{"compound": "NaZnP", "space_group": "P63/mmc", "method": "HSE06", "calculated largest Eg near the Fermi energy [eV]": 1.968, "calculated energy separation between the highest filled and lowest empty states [eV]": 1.968}
{"compound": "Ba2SH2", "space_group": "No. 164", "system": "As-on-S substitution (As(S)), 1 in every 6 substituted", "method": "r2SCAN", "remark": "doubtful: two programs disagree under PBEsol", "maximum atom-resolved spin moment [μB]": 0.344}
{"compound": "TaVB3", "space_group": "No. 63", "system": "neutral vanadium vacancy (Vac(V)), supercell size: 50 atoms, reference: pure elements", "method": "MS-PBEl", "remark": "doubtful: it includes the strain energy of another functional's geometry", "formation energy [eV]": 3.63}
{"compound": "SrCa5Se6", "space_group": "No. 12", "system": "(010) slab, 12.6 Å thick", "method": "r2SCAN+D3(BJ)", "IP [eV]": 4.61}
{"compound": "Ba3Mg4Au4", "space_group": "No. 71", "method": "r2SCAN", "volume per atom [Å³/atom]": 27.1}
{"compound": "Ti2Pt3", "space_group": "No. 63", "system": "(010) slab, 4.7 Å thick", "method": "r2SCAN", "mean NN distance [Å]": 2.546, "slab thickness d between the centres of the outermost atoms [Å]": 2.332, "minimum interatomic distance [Å]": 2.531}
{"compound": "TaCo2Al", "space_group": "Fm-3m", "system": "Sb substituting for Co, 1 in 16", "method": "HSE06", "density of states within about 0.4 eV of the Fermi energy [states/eV per atom]": 0.169, "degree of spin polarisation around EF [%]": 61.23, "net spin magnetisation per cell [μB]": 18.07, "maximum atom-resolved spin moment [μB]": 1.544}
{"compound": "Ti4CoGe3", "space_group": "No. 140", "method": "LDA", "density of states within about 0.4 eV of the Fermi energy [states/eV per atom]": 1.052}
{"compound": "InAl5P2As4", "space_group": "No. 156", "system": "neutral P vacancy (V(P)) (site 2 of 2), supercell size: 48 atoms, reference: pure elements", "method": "PBEsol", "formation energy [eV]": 3.82}
{"compound": "ScRhCuAl", "space_group": "No. 216", "method": "HSE06", "remark": "doubtful: it includes the strain energy of another functional's geometry", "enthalpy of formation [eV per atom]": -0.80}
{"compound": "BaPbHf2O6", "space_group": "No. 38", "system": "In-on-Hf substitution (In(Hf)), 1 in every 6 substituted", "method": "r2SCAN+rVV10", "net spin magnetisation per cell [μB]": 1, "maximum atom-resolved spin moment [μB]": 0.098}
{"compound": "Ga3P2As", "space_group": "No. 186", "system": "neutral P vacancy (V(P)) (site 1 of 2), 36-atom host supercell", "method": "mBEEF", "maximum atom-resolved spin moment [μB]": 0.123}
{"compound": "ordered LaAs0.5Sb0.375P0.125", "space_group": "No. 139", "method": "r2SCAN", "mixing enthalpy with respect to P4/mmm La2AsSb and P4/mmm La2AsP [meV atom⁻¹]": 3.442}
{"compound": "Ir2Zn2B", "space_group": "No. 127", "system": "(100) slab, 5.7 Å thick", "method": "r2SCAN+SOC", "workfunction [eV]": 4.49}
{"compound": "Ni9PbGe2", "space_group": "No. 164", "method": "r2SCAN", "density [g/cm^3]": 10.32, "mean NN distance [Å]": 2.492, "unit-cell edge length a [Å]": 5.127, "unit-cell edge length c [Å]": 6.226, "average distance between Ge and its 12 nearest neighbours [Å]": 2.537, "average distance between Pb and its 12 nearest neighbours [Å]": 2.597}
{"compound": "Sr2MgBi2", "space_group": "No. 36", "system": "(110) slab, 9.4 Å thick", "method": "HSE06", "CBM depth below vacuum [eV]": 2.45}
{"compound": "Ni3AgSn2Sb", "space_group": "No. 8", "system": "(010) slab, 8.2 Å thick", "method": "GAM", "density of states within about 0.2 eV of the Fermi energy [states/eV per atom]": 0.656}
{"compound": "TiRuO3", "space_group": "No. 148", "method": "r2SCAN", "calculated largest Eg near the Fermi energy [eV]": 0.447, "calculated energy separation between the highest filled and lowest empty states [eV]": 0.447}
{"compound": "RhCu5Al6", "space_group": "Cmmm", "system": "(010) surface, 18.9 Å film", "method": "r2SCAN", "mean NN distance [Å]": 2.533, "slab thickness d between the centres of the outermost atoms [Å]": 17.02, "minimum interatomic distance [Å]": 2.505}
{"compound": "Y3RhPd2Sn3", "space_group": "P-62m", "method": "PET-OMat-S (machine-learned potential)", "elastic stiffness coefficient c44 [GPa]": 57.75, "Poisson's ratio from the Hill-averaged bulk and shear moduli": 0.332, "polycrystalline P-wave velocity [km/s]": 4.245, "vt (polycrystal) [km/s]": 2.129, "elastic Debye temperature θD [K]": 255.0}
{"compound": "Nb9Te16Se2", "space_group": "P1", "system": "close pair", "method": "CHGNet 0.3.0 (machine-learned potential)", "remark": "doubtful: it relaxed to a cell whose proportions differ from the given one's by over 8%", "energy change ΔE on forming the pair from isolated defects [eV]": 0.039}
{"compound": "Y2RhAl8", "space_group": "No. 123", "system": "neutral He interstitial (He(i)), supercell size: 33 atoms, reference: pure elements", "method": "PBEsol", "formation energy [eV]": 1.27}
{"compound": "UPt3", "space_group": "No. 194", "system": "(0001) slab, 9.9 Å thick", "method": "optB86b-vdW+SOC", "density of states within about 0.2 eV of the Fermi energy [states/eV per atom]": 1.707, "maximum atom-resolved spin moment [μB]": 1.225, "maximum magnitude of the site-projected orbital moment [μB]": 1.640}
{"compound": "LaBiO2Se", "space_group": "No. 11", "method": "r2SCAN", "enthalpy of formation [eV per atom]": -2.23}
{"compound": "Nb2WTiC4", "space_group": "No. 160", "system": "(11-20) slab, 6.2 Å thick", "method": "HSE06", "workfunction [eV]": 4.03}
{"compound": "ordered LiInS0.5Te1.5", "space_group": "No. 5", "system": "neutral In vacancy (V(In)), 32-atom host supercell", "method": "HSE06", "mean radial displacement of the defect's first coordination shell (positive outward) [Å]": -0.073, "maximum change in position of a host atom [Å]": 1.032}
{"compound": "Hf3P", "space_group": "No. 63", "system": "(010) slab, 10.2 Å thick", "method": "SOGGA", "remark": "doubtful: it includes the strain energy of another functional's geometry", "surface formation energy [J/m²]": 2.15}
{"compound": "ordered Ga0.5Al0.5Se0.5S0.5", "space_group": "No. 156", "system": "nanosheet, 2L", "method": "N12-SX", "remark": "doubtful", "IP [eV]": 5.37}
{"compound": "Co2AlSi2", "space_group": "No. 164", "system": "Sn-on-Si substitution (Sn(Si)), 1 in every 18 substituted", "method": "LDA", "remark": "doubtful: it includes the strain energy of another functional's geometry", "substitutional energy [eV]": 1.55}
{"compound": "Cd2ZnSe3", "space_group": "No. 156", "system": "(11-20) slab, 6.3 Å thick", "expt.": "bulk Cd2ZnSe3 (alloy, P63mc): band gap 1.99 eV (295 K, photoluminescence)", "method": "r2SCAN+rVV10", "calculated Eg^dir [eV]": 1.987}
{"compound": "Ni4AgIn", "space_group": "No. 216", "system": "neutral antisite Ag on the In sublattice (Ag(In)), 24-atom host supercell", "method": "SOGGA", "remark": "doubtful", "net spin magnetisation per cell [μB]": 1.449}
{"compound": "TiMn2Pt3", "space_group": "No. 65", "method": "r2SCAN", "remark": "not the ground state; doubtful", "enthalpy of formation [eV per atom]": -0.81}